DFT results

Task: estimate the PBEsol result for Si substituting for As (site 1 of 5) in Ga6PAs5 (P3m1) (20% Si).
Answer: length of lattice vector a 3.934 Å, c-axis length 19.74 Å, mean dopant-site bond length (CN = 4) 2.435 Å and change in cell volume per atom -0.697 %

Q: What does PBEsol give for Al5InP3As3 (P1) (remark: doubtful: it includes the strain energy of another functional's geometry)?
A: The mixing energy relative to Al₂PAs and In₂PAs in the Cm structure is 5.264 meV/atom.

Q: What does PBE give for SnSi₂(010) surface (No. 44) (H-terminated 18.6 Å slab)?
A: The slab thickness between the outermost non-H nuclei is 16.46 Å and the minimum interatomic distance excluding H atoms is 2.363 Å.

Task: estimate the PBEsol result for ZrW₃GeSi₄ (No. 8).
Answer: DOS within ~0.4 eV of EF 0.235 states/eV per atom and mixing energy relative to W₃Ge₂Si₄ and W₃Zr₂Si₄ in the C2/m structure 14.44 meV/atom

Task: estimate the PBE result for a substitutional lanthanum impurity at the cerium site in SnAuCe (No. 186) (with 25% lanthanum).
Answer: length of lattice vector a 4.803 Å, mean dopant-site bond length (CN = 14) 3.497 Å and change in cell volume per atom 1.197 %

Task: estimate the PBEsol result for Fe₂SrAs₂(101) surface (No. 139) (d_slab = 3.7 Å) (remark: doubtful).
Answer: conduction band minimum below the vacuum level 4.27 eV

Task: estimate the PBEsol result for NaKTeO₃ (No. 143).
Answer: formation enthalpy -1.52 eV/atom

Q: What does PBE give for WC-type NbN(112̄0) surface (No. 187) (d_slab = 5.9 Å)?
A: The vacuum work function is 4.00 eV.
When NbN (phase not stated) is measured, the work function is 3.92 eV.

Q: What does AM05 give for InN(110) surface (No. 216) (d_slab = 16.1 Å)?
A: The conduction band minimum below the vacuum level is 4.78 eV.
In the lab, InN (P63mc) shows an electron affinity of 5.8 eV (approximate value).

Q: What does PBEsol give for a substitutional oxygen impurity at the nitrogen site in Li3N-type Na₃N (site fraction 1/8)?
A: The energy of substitution is -4.15 eV.

Task: estimate the PBEsol result for TaHfC₂(110) surface (No. 123) (d_slab = 6.8 Å).
Answer: DOS within ~0.2 eV of EF 0.272 states/eV per atom

Task: estimate the AM05 result for Ni₂CoSi₆ (No. 71).
Answer: DOS within ~0.2 eV of EF 0.142 states/eV per atom

Task: estimate the PBE result for ZnTe (F-43m).
Answer: V/N 29.3 Å3/atom
As measured, ZnTe (F-43m) has a volume of 28.22 Å³/atom (diffraction).

Q: What does PBE give for the neutral vanadium vacancy in MoVN₂ (No. 194) (32 atoms per supercell, pure elements as reference)?
A: The formation energy is 4.28 eV.

Task: estimate the optB88-vdW result for a substitutional bromine impurity at the selenium site (site 2 of 4) in Hf₃WSe₈ (No. 25) (site fraction 1/16) (remark: doubtful: it includes the strain energy of another functional's geometry).
Answer: energy of substitution -0.68 eV

Task: estimate the vdW-DF2 result for SnCSi₆ (No. 6).
Answer: DOS within ~0.4 eV of EF 0.156 states/eV per atom

Q: What does r2SCAN give for NiAl6 (R-3m)?
A: The DOS within ~0.2 eV of EF is 0.369 states/eV per atom.

Task: estimate the PBE result for a substitutional gallium impurity at the zinc site in SnZnPt₆ (No. 123) (site fraction 1/4).
Answer: DOS within ~0.4 eV of EF 0.614 states/eV per atom

Q: What does PBEsol give for Al₂Ga₂InAs₅(112̄0) surface (No. 160) (d_slab = 8.1 Å)?
A: The conduction band minimum below the vacuum level is 4.13 eV.

Q: What does PBEsol give for tetragonal ZrO₂?
A: The Γ-point frequency of the computational cell's topmost phonon branch is 683.2 1/cm.

Q: What does PBE give for B27 TiSi(001) surface (d_slab = 12.5 Å)?
A: The ⟨dNN⟩ is 2.474 Å, the height difference between the highest and lowest nuclei in the film is 11.71 Å and the shortest interatomic distance is 2.388 Å.

Task: estimate the PBEsol result for Sn₂MgBr₆(101̄0) surface (No. 162) (d_slab = 12.3 Å).
Answer: surface energy γ 0.17 J m⁻²

Task: estimate the PBE+D2 result for AlGa₅P₆ (No. 6) (remark: doubtful: it includes the strain energy of another functional's geometry).
Answer: formation enthalpy -0.46 eV/atom

Q: What does LDA give for PdPtSi₂(010) surface (No. 26) (d_slab = 5.9 Å)?
A: The vacuum work function is 5.16 eV.

Task: estimate the optB86b-vdW result for a substitutional magnesium impurity at the antimony site in AsSbSe₃ (No. 62) (site fraction 1/8) (remark: doubtful: it includes the strain energy of another functional's geometry).
Answer: energy of substitution -1.27 eV

Q: What does PBE give for SnSi₂Ge₃ (No. 44) (remark: without LO-TO splitting)?
A: The highest optical phonon frequency at Γ is 383 1/cm.

Q: What does EAM (force field) give for D03 W₃Ta?
A: The bulk modulus is 278 GPa.

Task: estimate the PBE result for the (001) surface of rutile SnO2 (P42/mnm) (4.9 Å film).
Answer: ionization potential (IP) 6.23 eV
As measured, SnO2 (P42/mnm) has an ionisation energy of 7.9 eV.

Q: What does rev-vdW-DF2 give for a two-dimensional structure of V₂NiO₆ (No. 12) (1-layer)?
A: The cleavage energy is 0.26 J m⁻².

Task: estimate the PET-OMat-S (machine-learned potential) result for a neutral Cu interstitial in CaF2 (I4/mmm) (under +1% of biaxial strain in the (001) plane, 24-atom cell, Ca-rich).
Answer: formation energy 5.13 eV

Task: estimate the PET-OMat-S (machine-learned potential) result for the (110) surface of SrZn2N2 (P2/m) (5.1 Å film).
Answer: surface energy γ 0.11 J m⁻²

Task: estimate the PBE result for Ta substituting for Ti in Ti2GaAl (Pmmm) (under +1% of biaxial strain in the (001) plane ({100} on the underlying tetragonal axes), 6.25% Ta).
Answer: DOS within ~0.4 eV of EF 0.796 states/eV per atom